{"compound": "MoOBr2I2", "space_group": "C2/m", "method": "r²SCAN", "remark": "doubtful: it includes the strain energy of another functional's geometry", "formation energy [eV/atom]": -0.9}
{"compound": "NaLiHgSiSe4", "space_group": "I-4", "method": "r2SCAN+D3(BJ)-ATM", "formation energy [eV/atom]": -0.8}
{"compound": "ScTi2B6", "space_group": "P6/mmm", "method": "r²SCAN", "resistivity from phonons at 300 K (in the basal plane) [μΩ cm]": 6.235, "resistivity from phonons at 300 K (along c) [μΩ cm]": 7.835, "electron-phonon coupling constant λ": 0.204, "electrons' mean free path at 300 K [nm]": 21.14}
{"compound": "Bi4Sb2S3", "space_group": "P-3m1", "system": "+2.25% biaxial strain in the (0001) plane, other dimensions held", "method": "rVV10", "theoretical band gap [eV]": 0.3}
{"compound": "Zn₂CuAl₃", "space_group": "P3̄m1, no. 164", "method": "MACE-MPA-0 (machine-learned potential)", "remark": "without LO-TO splitting", "highest zone-center phonon [cm-1]": 236}
{"compound": "D019 Fe₃Ga", "system": "-0.8% uniaxial strain parallel to [0001]", "lab value": "unstrained Fe3Ga (Pm-3m): volume 12.67 Å³/atom (diffraction)", "method": "PET-OMat-S (machine-learned potential)", "volume [Å³/atom]": 12}
{"compound": "ZrPt", "space_group": "Pmma, no. 51", "method": "PBEsol", "lowest optical phonon at the zone centre (negative if imaginary) [cm⁻¹]": 57.78}
{"compound": "GST124", "space_group": "R3m, no. 160", "method": "r2SCAN+rVV10", "lowest optical phonon at the zone centre (negative if imaginary) [cm⁻¹]": 35.44}
{"compound": "Y₃Ga₂InN₆", "space_group": "C2/m, no. 12", "method": "r2SCAN+D3(BJ)-ATM", "remark": "doubtful", "mean electronic relative permittivity": 9.265, "long-wavelength refractive index (mean over directions)": 3.044}
{"compound": "SnZrS₃Se", "space_group": "Cm, no. 8", "method": "HSE06+D3(BJ)", "volume [Å³/atom]": 23}
{"compound": "In3P2As", "space_group": "I-4m2", "method": "LDA", "volume [Å³/atom]": 26}
{"compound": "CsRb₃Au₂Bi₂", "space_group": "Pm, no. 6", "method": "r2SCAN+D3(BJ)-ATM", "remark": "doubtful", "hole mass (harmonic mean over directions) [m_e]": 1.522}
{"compound": "In₄Al₃N₇", "space_group": "R3m, no. 160", "method": "HSE06", "theoretical smallest direct gap [eV]": 1.498}
{"compound": "NbRuCuAl", "space_group": "F-43m", "method": "r²SCAN", "remark": "without LO-TO splitting", "highest zone-center phonon [cm-1]": 287}
{"compound": "FrKI2", "space_group": "R-3m", "method": "PBEsol", "hole mass (harmonic mean over directions) [m_e]": 1.040, "shear modulus (Hill average) [GPa]": 4.96, "Young's modulus (Hill average) [GPa]": 12.91, "elastic constant C11 [GPa]": 16.52, "elastic constant C12 [GPa]": 6.02}
{"compound": "NaGeSb", "space_group": "P63mc", "system": "-1% biaxial strain in the (0001) plane", "method": "PBEsol", "remark": "without LO-TO splitting", "highest zone-center phonon [cm-1]": 220}
{"compound": "BAl₃P₃Sb", "space_group": "Amm2, no. 38", "method": "PBEsol+D3(BJ)", "electron effective mass [m_e]": 0.33}
{"compound": "dititanium nitride", "space_group": "R3̄m, no. 166", "method": "PBEsol", "density of states within about 0.2 eV of the Fermi level [states/eV per atom]": 0.790, "mean Fermi velocity [10⁵ m/s]": 3.084, "Drude plasma energy (mean over directions) [eV]": 4.404, "Drude plasma energy (in the basal plane) [eV]": 4.255, "Drude plasma energy (along c) [eV]": 4.690, "resistivity times mean free path, ρλ (mean over directions) [10⁻¹⁶ Ω m²]": 9.012}
{"compound": "Na₂YScTe₄", "space_group": "P2/m, no. 10", "method": "PET-MAD-S 1.6+D3(BJ) (machine-learned potential)", "elastic Debye temperature [K]": 226.5}
{"compound": "Ga₃AlP₂Sb₂", "space_group": "P3m1, no. 156", "method": "r²SCAN", "density [g/cm³]": 4.602, "mean distance to the nearest neighbour [Å]": 2.462, "lattice constant a [Å]": 4.089, "lattice constant c [Å]": 13.50, "mean distance from the P site to its 4 nearest neighbours [Å]": 2.444}
{"compound": "ordered W₀.₂₅Mo₀.₇₅N", "space_group": "P3̄m1, no. 164", "method": "HSE12s", "density of states within about 0.2 eV of the Fermi level [states/eV per atom]": 0.266}
{"compound": "PtCl3I", "space_group": "C2/m", "method": "HSE06+D3(BJ)", "theoretical smallest direct gap [eV]": 1.358}
{"compound": "La₂N", "space_group": "P3̄m1, no. 164", "method": "WC", "theoretical band gap [eV]": 0.0}
{"compound": "Au₂AsPO₈", "space_group": "C2, no. 5", "system": "under uniaxial strain of +3.6% in the [010] direction, other dimensions fixed", "method": "PBEsol+D3(BJ)", "theoretical band gap [eV]": 1.7}